1. InGa2Al4N7 (space group R3m), neutral Li(i) center, 42-atom host supercell: hybrid DFT (HSE06) calculated max. energy gap near EF 1.763 eV, calculated E_LUMO − E_HOMO 0.000 eV
2. Rb2LiAsO4 (space group Cmc2_1), F(O) center (site 3 of 3), substitution level 1/24: hybrid DFT (HSE06) calculated max. energy gap near EF 2.261 eV, calculated E_LUMO − E_HOMO 2.261 eV, cell spin magnetic moment 1 μB, largest on-site spin moment 0.190 μB
3. Cu2CdGeS4 (space group I-42m), B(Ge) center, substitution level 1/4: SG4 calculated max. energy gap near EF 0.718 eV, calculated E_LUMO − E_HOMO 0.000 eV [observed: undoped Cu2CdGeS4 (orthorhombic, Pmn21): band gap = 2.05 eV]
4. PbCd3S4 (space group Cm), Se(S) center (next to 3 Cd), substitution level 1/16: DD-r²SCANH calculated max. energy gap near EF 2.476 eV, calculated E_LUMO − E_HOMO 2.476 eV
5. CsAgSe4 (space group P212121): DFT (r2SCAN) calculated max. energy gap near EF 1.512 eV, calculated E_LUMO − E_HOMO 1.512 eV [observed: band gap = 1.63 eV (optical diffuse reflectance)]
6. Sr4Te3 (space group R-3m), neutral Te(i) center, 28-atom host supercell: hybrid DFT (HSE06) calculated max. energy gap near EF 1.026 eV, calculated E_LUMO − E_HOMO 0.202 eV, cell spin magnetic moment 0.000 μB, largest on-site spin moment 0.001 μB
7. Ga7CoN8 (space group P4/mmm), far pair: hybrid DFT (HSE06) (remark: doubtful: a hybrid seldom loses a moment, so this one has probably kept a false state from its start) calculated max. energy gap near EF 1.053 eV, calculated E_LUMO − E_HOMO 1.053 eV, cell spin magnetic moment 0.000 μB, largest on-site spin moment 0.004 μB
8. Mg5ZnO6 (space group R3), In substituting for Mg (site 3 of 3), 1 in 20: MS1 calculated max. energy gap near EF 2.823 eV, calculated E_LUMO − E_HOMO 0.000 eV